First-principles data

Q: What does GFN1-xTB (tight binding) give for SnSi3 (space group Fmm2) (remark: without LO-TO splitting)?
A: The highest phonon wavenumber at q = 0 (without LO–TO splitting) is 473 cm-1.

Q: What does SevenNet-0 (machine-learned potential) give for NbMoNi₆ (space group P6̄m2, hexagonal) (remark: without LO-TO splitting)?
A: The highest phonon wavenumber at q = 0 (without LO–TO splitting) is 259 cm-1.

Task: estimate the rigid-ion Morse (force field) result for MgZn₅O₆ (space group Cm, monoclinic) (remark: without LO-TO splitting).
Answer: highest phonon wavenumber at q = 0 (without LO–TO splitting) 678 cm-1

Q: What does PET-OMAD-S (machine-learned potential) give for Ag₆InAu (space group P4/mmm, tetragonal) (remark: without LO-TO splitting)?
A: The highest phonon wavenumber at q = 0 (without LO–TO splitting) is 164 cm-1.

Experimentally, MoSSe (Janus 2H-type monolayer, P3m1) has a highest zone-centre phonon of 444 cm⁻¹ (monolayer, 10 K, Raman).
Task: estimate the GFN1-xTB (tight binding) result for MoSSe (space group P6̄m2, hexagonal) (+1% biaxial strain in the (0001) plane) (remark: doubtful: it relaxed to a cell whose proportions differ from the given one's by over 8%; without LO-TO splitting).
Answer: highest phonon wavenumber at q = 0 (without LO–TO splitting) 384 cm-1

Q: What does GGA-PBE give for TiNb₃Li₄ (space group Im3̄m, cubic) (remark: without LO-TO splitting)?
A: The highest phonon wavenumber at q = 0 (without LO–TO splitting) is 499 cm-1.

Task: estimate the GGA-PBE result for YScInN₃ (space group P3m1, trigonal) (-3% biaxial strain in the (0001) plane) (remark: without LO-TO splitting).
Answer: highest phonon wavenumber at q = 0 (without LO–TO splitting) 608 cm-1

Task: estimate the GGA-PBEsol result for GaInPSb (space group R3m) (-0.8% uniaxial strain along [0001]) (remark: without LO-TO splitting).
Answer: highest phonon wavenumber at q = 0 (without LO–TO splitting) 334 cm-1

When unstrained BaTiO3 (P4mm) is measured, the highest zone-centre phonon is 515 cm⁻¹ (single crystal, Raman).
Q: What does rigid-ion Morse (force field) give for tetragonal barium titanium oxide (-3% biaxial strain in the (100) plane) (remark: doubtful; without LO-TO splitting)?
A: The highest phonon wavenumber at q = 0 (without LO–TO splitting) is 687 cm-1.

Q: What does SevenNet-0 (machine-learned potential) give for MgHgHF₃ (space group Cmcm, orthorhombic) (remark: without LO-TO splitting)?
A: The highest phonon wavenumber at q = 0 (without LO–TO splitting) is 2277 cm-1.

Task: estimate the PET-OMat-S (machine-learned potential) result for TiGeO₄ (space group Cmmm, orthorhombic) (remark: without LO-TO splitting).
Answer: highest phonon wavenumber at q = 0 (without LO–TO splitting) 771 cm-1

Q: What does PBE+D3 give for Al2PSb (space group P-4m2) (+2.4% uniaxial strain along [100], other dimensions held) (remark: without LO-TO splitting)?
A: The highest phonon wavenumber at q = 0 (without LO–TO splitting) is 373 cm-1.

Q: What does PET-MAD-S 1.6+D3(BJ) (machine-learned potential) give for ordered GaTe₀.₂₅Se₀.₅S₀.₂₅ (space group P3m1, trigonal) (remark: without LO-TO splitting)?
A: The highest phonon wavenumber at q = 0 (without LO–TO splitting) is 325 cm-1.

Task: estimate the SevenNet-l3i5 (machine-learned potential) result for SrPtZn (space group Ima2, orthorhombic) (remark: without LO-TO splitting).
Answer: highest phonon wavenumber at q = 0 (without LO–TO splitting) 152 cm-1

Q: What does PET-MAD-S 1.6 (machine-learned potential) give for TiHfCN (space group P4/mmm, tetragonal) (-2% biaxial strain in the (001) plane) (remark: without LO-TO splitting)?
A: The highest phonon wavenumber at q = 0 (without LO–TO splitting) is 617 cm-1.

Q: What does GGA-PBE give for ordered Sn₀.₅Ge₀.₅O₂ (space group I4̄m2, tetragonal) (+2.4% uniaxial strain along [001]) (remark: without LO-TO splitting)?
A: The highest phonon wavenumber at q = 0 (without LO–TO splitting) is 761 cm-1.

Q: What does MACE-MPA-0 (machine-learned potential) give for TiHf₂NbSi₄ (space group Pmmm, orthorhombic) (remark: without LO-TO splitting)?
A: The highest phonon wavenumber at q = 0 (without LO–TO splitting) is 365 cm-1.

Task: estimate the r²SCAN result for MgHfAgTl (space group F-43m) (remark: without LO-TO splitting).
Answer: highest phonon wavenumber at q = 0 (without LO–TO splitting) 206 cm-1

Q: What does PET-OMat-S (machine-learned potential) give for CoPt (space group P63/mmc) (remark: without LO-TO splitting)?
A: The highest phonon wavenumber at q = 0 (without LO–TO splitting) is 230 cm-1.

As measured, unstrained Zn (hcp, P63/mmc) has a highest zone-centre phonon of 4.57 THz (80 K, Γ3+ mode).
Task: estimate the r²SCAN result for hexagonal close-packed zinc metal (-1% uniaxial strain along [0001]) (remark: without LO-TO splitting).
Answer: highest phonon wavenumber at q = 0 (without LO–TO splitting) 154 cm-1

Q: What does GGA-PBEsol give for Pb₃SnTi₂O₉ (space group Pmm2, orthorhombic) (remark: without LO-TO splitting)?
A: The highest phonon wavenumber at q = 0 (without LO–TO splitting) is 746 cm-1.

Task: estimate the MACE-MPA-0 (machine-learned potential) result for ScIn₂Ga₃N₆ (space group P31m, trigonal) (remark: without LO-TO splitting).
Answer: highest phonon wavenumber at q = 0 (without LO–TO splitting) 641 cm-1

Q: What does PET-MAD-S 1.6 (machine-learned potential) give for Cu₆CdCl₈ (space group Fm3̄m, cubic) (remark: without LO-TO splitting)?
A: The highest phonon wavenumber at q = 0 (without LO–TO splitting) is 252 cm-1.

Q: What does rigid-ion Morse (force field) give for MgZnO2 (space group P3m1) (+3% biaxial strain in the (11-20) plane) (remark: without LO-TO splitting)?
A: The highest phonon wavenumber at q = 0 (without LO–TO splitting) is 617 cm-1.

Task: estimate the MACE-MPA-0 (machine-learned potential) result for CSi2N4 (space group P21/m) (+1% uniaxial strain along [010]) (remark: without LO-TO splitting).
Answer: highest phonon wavenumber at q = 0 (without LO–TO splitting) 947 cm-1

Q: What does DFT-LDA give for TiSi (space group Cmmm) (-2.4% uniaxial strain along [001]) (remark: without LO-TO splitting)?
A: The highest phonon wavenumber at q = 0 (without LO–TO splitting) is 391 cm-1.

Task: estimate the MACE-MPA-0 (machine-learned potential) result for Sc3YAl2N6 (space group Pmm2) (remark: without LO-TO splitting).
Answer: highest phonon wavenumber at q = 0 (without LO–TO splitting) 687 cm-1

Task: estimate the PET-OMat-S (machine-learned potential) result for a two-dimensional structure of WSeTe (remark: without LO-TO splitting).
Answer: highest phonon wavenumber at q = 0 (without LO–TO splitting) 276 cm-1

Task: estimate the GGA-PBE result for cobalt monogermanide (space group Pm3̄m, cubic) (remark: without LO-TO splitting).
Answer: highest phonon wavenumber at q = 0 (without LO–TO splitting) 165 cm-1

Q: What does SevenNet-0 (machine-learned potential) give for Bi₃V₃N₈ (space group Pm, monoclinic) (remark: doubtful: it relaxed to a cell whose proportions differ from the given one's by over 8%; without LO-TO splitting)?
A: The highest phonon wavenumber at q = 0 (without LO–TO splitting) is 779 cm-1.

Task: estimate the GGA-PBEsol result for dipotassium trisulfide (space group Cmc2₁, orthorhombic) (remark: without LO-TO splitting).
Answer: highest phonon wavenumber at q = 0 (without LO–TO splitting) 448 cm-1

Task: estimate the DFT-LDA result for Ge₂Al₂S₅ (space group P3̄m1, trigonal) (remark: without LO-TO splitting).
Answer: highest phonon wavenumber at q = 0 (without LO–TO splitting) 425 cm-1